First-principles data

| formula | symmetry | experiment | method | result |
|---|---|---|---|---|
| Al$_{5}$Au$_{5}$Ba$_{2}$ | Amm2 | - | r²SCAN | frequency of the highest optical mode at q = 0 neglecting LO–TO splitting 374 cm^-1; min. optical phonon freq. 29 cm^-1; vibrational frequency of barium moving in phase with its own copies 85 cm^-1 |
| K2Li2SiSe4 | Ibam | - | r²SCAN | frequency of the highest optical mode at q = 0 neglecting LO–TO splitting 449 cm^-1; position of the strongest Raman peak 219 cm^-1; absolute Raman efficiency of the dominant line at wavenumbers greater than 50 cm⁻¹ 367.5 10⁻⁹ per cm and steradian; total Raman scattering efficiency above 50 cm⁻¹ (excluding LO modes) 794.0 10⁻⁹ per cm and steradian; integrated intensity of the strongest Raman peak relative to the total above 50 cm⁻¹ (LO modes excluded) 46 % |
| calcium hydride iodide (CaHI) | P4/nmm | - | r2SCAN+rVV10 | frequency of the highest optical mode at q = 0 neglecting LO–TO splitting 981 cm^-1; position of the strongest Raman peak 75 cm^-1; absolute Raman efficiency of the dominant line at wavenumbers greater than 50 cm⁻¹ 368.6 10⁻⁹ per cm and steradian; total Raman scattering efficiency above 50 cm⁻¹ (excluding LO modes) 476.8 10⁻⁹ per cm and steradian; integrated intensity of the strongest Raman peak relative to the total above 50 cm⁻¹ (LO modes excluded) 77 % |
| potassium trichlorostannate (KSnCl$_{3}$) | P2$_{1}$2$_{1}$2$_{1}$ | - | r2SCAN+rVV10 | frequency of the highest optical mode at q = 0 neglecting LO–TO splitting 287 cm^-1; Raman shift of the strongest line from 120 to 400 cm⁻¹ 283 cm^-1; Raman efficiency of the most intense line between 120 and 400 cm⁻¹ 423.0 10⁻⁹ per cm and steradian; combined scattering efficiency of all Raman peaks from 120 to 400 cm⁻¹ (longitudinal optical phonons omitted) 857.2 10⁻⁹ per cm and steradian; integrated intensity of the strongest Raman peak between 120 and 400 cm⁻¹ relative to the whole spectrum 27 % |
| thorium titanate (ThTi$_{2}$O$_{6}$) | P$\bar{3}$1m | ThTi2O6 (brannerite (monoclinic), C2/m): highest zone-centre phonon = 765 cm⁻¹ (ceramic, Raman spectroscopy) | r2SCAN+rVV10 | frequency of the highest optical mode at q = 0 neglecting LO–TO splitting 733 cm^-1; Raman shift of the strongest line from 120 to 400 cm⁻¹ 234 cm^-1; Raman efficiency of the most intense line between 120 and 400 cm⁻¹ 182.5 10⁻⁹ per cm and steradian; combined scattering efficiency of all Raman peaks from 120 to 400 cm⁻¹ (longitudinal optical phonons omitted) 210.3 10⁻⁹ per cm and steradian; integrated intensity of the strongest Raman peak between 120 and 400 cm⁻¹ relative to the whole spectrum 10 % |
| GaAsH$_{2}$Br$_{2}$ | C222$_{1}$ | - | r²SCAN | frequency of the highest optical mode at q = 0 neglecting LO–TO splitting 2280 cm^-1; Raman shift of the strongest line from 120 to 400 cm⁻¹ 162 cm^-1; Raman efficiency of the most intense line between 120 and 400 cm⁻¹ 442.6 10⁻⁹ per cm and steradian; combined scattering efficiency of all Raman peaks from 120 to 400 cm⁻¹ (longitudinal optical phonons omitted) 705.3 10⁻⁹ per cm and steradian; integrated intensity of the strongest Raman peak between 120 and 400 cm⁻¹ relative to the whole spectrum 21 % |
| IrRhNaAs$_{2}$ | I$\bar{4}$m2 | - | r²SCAN | frequency of the highest optical mode at q = 0 neglecting LO–TO splitting 254 cm^-1; min. optical phonon freq. 86 cm^-1; vibrational frequency of sodium moving in phase with its own copies 92 cm^-1 |
| FeLiK$_{3}$H$_{6}$ | R$\bar{3}$m | - | r²SCAN | frequency of the highest optical mode at q = 0 neglecting LO–TO splitting 1434 cm^-1; min. optical phonon freq. 44 cm^-1; vibrational frequency of hydrogen moving in phase with its own copies 992 cm^-1 |